Computed values

When AgAu<sub>7</sub> (#225) is calculated with r2SCAN meta-GGA, the bulk modulus is 147 GPa.

We ran HSE06 hybrid DFT on Li<sub>2</sub>CeP<sub>2</sub> (#164) and found that its calculated band gap is 1.47 eV.

We ran r2SCAN meta-GGA on Au<sub>6</sub>Hg<sub>5</sub> (#193) and found that its ratio of the second-greatest to the greatest of the three principal plasma energies is 1, its share of sunlight that a flat surface absorbs is 23 %, its transmittance of daylight through a film 10 nm thick is 25 %, its plasmonic quality −ε1/ε2 at 633 nm is 1.32, its reflectance at 633 nm is 80 % and its contrast of the reflectance between polarisations at 633 nm is 6 points.

We ran r2SCAN meta-GGA on SrAg<sub>2</sub>GeS<sub>4</sub> (#23) and found that its electronic permittivity is 6.08, its lowest optical vibration at Γ is 54 cm⁻¹, its highest vibration at Γ, with the longitudinal shift is 407 cm⁻¹ and its largest principal static permittivity is 16.0.

We ran r2SCAN meta-GGA on Ba<sub>2</sub>EuNbO<sub>6</sub> (#12) and found that its free path beyond which half of the heat is carried at 300 K by the Boltzmann equation in r2SCAN is 2.1 nm and its share of the heat-carrying phonons' scattering that is by four-phonon collisions at 300 K by the Boltzmann equation in r2SCAN is 20.5 %.

Experiment gives SiTe (amorphous) an optical gap of 1.24 eV (mobility edge to mobility edge transition, pump-probe reflectivity). When SiTe (Cmc21) is calculated with HSE06+D3, the calculated band gap is 1.11 eV.

We ran DFT (PBEsol) on the (11-22) surface of Ca5CuPb3 (P63/mcm) and found that its surface energy is 0.64 J/m².

We ran r2SCAN meta-GGA on Ho2C2Te (C2/m) (temperature: 300, grain: 1) (remark: without scattering by electrons; metallic, and in good metals electrons carry most of the heat; the lattice part leaves out scattering by electrons, so may be too high) and found that its lattice thermal conductivity in its best direction at 300 K by the Boltzmann equation in r2SCAN is 7.53 W/(m K), its mean lattice thermal conductivity with one isotope of each element at 300 K by the Boltzmann equation in r2SCAN is 6.85 W/(m K), its lattice thermal conductivity along a at 300 K by the Boltzmann equation in r2SCAN is 6.01 W/(m K), its lattice thermal conductivity along b at 300 K by the Boltzmann equation in r2SCAN is 7.53 W/(m K) and its lattice thermal conductivity along c at 300 K by the Boltzmann equation in r2SCAN is 6.51 W/(m K).

When Pd<sub>3</sub>Te<sub>8</sub> (#148) is calculated with r2SCAN meta-GGA, the shear modulus is 29 GPa and the Young's modulus is 76 GPa.

We ran PBEsol, with HSE06's band energies on BaIBr (Pnma) and found that its acoustic phonons' share of the electrons' resistance, to the nearest 5% is 0.00 %, its momentum relaxation time of electrons is 7 fs, its electron mobility from full matrix elements, along the best axis is 24 cm²/(V s), its size of the Seebeck coefficient with 10¹⁸ electrons per cm³, by that model is 410 μV/K, its electrons' density-of-states mass on HSE06's bands is 0.52 mₑ and its acoustic phonons' share of the holes' resistance, to the nearest 5% is 0.00 %.

When BiOF (bismuth oxide fluoride) (#57) is calculated with r2SCAN with independent particles and HSE06's gap, where absorption reaches 1 per μm (remark: 0.64 eV above the gap), the photon energy at which absorption reaches 1 per μm is 5.06 eV.

We ran r2SCAN with the coupling to phonons on Ti2InC (P63/mmc) and found that its Sommerfeld coefficient γ in r2SCAN is 2.97 mJ/(mol K²).

We ran HSE06 hybrid DFT on CaAl<sub>2</sub>O<sub>4</sub> (monocalcium aluminate) (#4) (temperature: 300) and found that its lattice thermal conductivity along c at 300 K by the Boltzmann equation in HSE06 is 2.29 W/(m K).

We ran r2SCAN meta-GGA on Mg2B (Fm-3m) and found that its calculated band gap is 0.00 eV.

When V<sub>3</sub>Rh<sub>5</sub> (#38) is calculated with r2SCAN, for the best-conducting or the mean polarisation (remark: above a zero of ε1 at 0.55 eV that is too damped to count), the energy of the lowest plasmon for the best-conducting or the mean polarisation is 10.17 eV.

When Sr-åkermanite (Sr2MgSi2O7) (P-421m) is calculated with r2SCAN meta-GGA, the density is 3.68 g/cm³, the energy above competing phases is -18 meV/atom and the cohesive energy is 6.12 eV/atom.

We ran r2SCAN+rVV10 on ZnBeTe2 (I-42d) and found that its volume is 25.1 Å³ per atom.

Measurements on HoTiSi (P4/nmm) find an ordered moment of 9.4 μB (for Ho, 2 K, neutron powder diffraction). We ran r2SCAN meta-GGA on HoTiSi (P4/nmm) (remark: 4f moments left out) and found that its largest atomic moment is 0.68 μB, its magnetisation is 0.09 T, its size of the spin polarisation at Fermi level is 29 % and its lead of parallel spins over the best other order is 7 meV per magnetic atom.

We ran AMSET without the carriers' screening of phonons (r2SCAN's bands fitted to HSE06's, with spin-orbit coupling) on monoclinic indium tantalate and found that its mobility of holes at 600 K by AMSET is 1 cm²/(V s), its peak power factor with holes at 600 K by AMSET is 4.5 μW/(cm K²), its Seebeck coefficient with 10¹⁹ holes per cm³ at 600 K by AMSET is 594 μV/K, its peak figure of merit with holes at 600 K for an assumed lattice is 0.25, its mobility of holes at 600 K by AMSET along the second-best axis is 1 cm²/(V s) and its rate at which polar phonons scatter holes in the pure crystal at 600 K is 455.5 per ps.

When YCuSb<sub>2</sub> (#129) is calculated with DFT (PBEsol), the volume is 21.9 Å³ per atom.

We ran isotropic Eliashberg theory in r2SCAN on TiCuAl<sub>2</sub> (#123) and found that its superconducting temperature by isotropic Eliashberg theory in r2SCAN, with any correction for spin-orbit coupling is 0.0 K.

We ran crystal optics for second-harmonic generation (r2SCAN+rVV10's bands, shifted to HSE06's gap) on Pb4SiS6 (Cc) (wavelength: 1550) and found that its walk-off of the best phase-matched direction at 1550 nm is 1.6 degrees, its birefringence at 1550 nm is 0.144 and its shortest phase-matched harmonic is 692 nm.

When La<sub>3</sub>Ga<sub>5</sub>O<sub>12</sub> (lanthanum gallium garnet) (#230) is calculated with r2SCANh, the energy of formation is -2.78 eV per atom.

We ran r2SCAN0 on K<sub>2</sub>HfF<sub>6</sub> (potassium fluorohafnate) (#15) and found that its electronic permittivity is 2.11, its lowest optical vibration at Γ is 56 cm⁻¹ and its highest vibration at Γ, with the longitudinal shift is 563 cm⁻¹.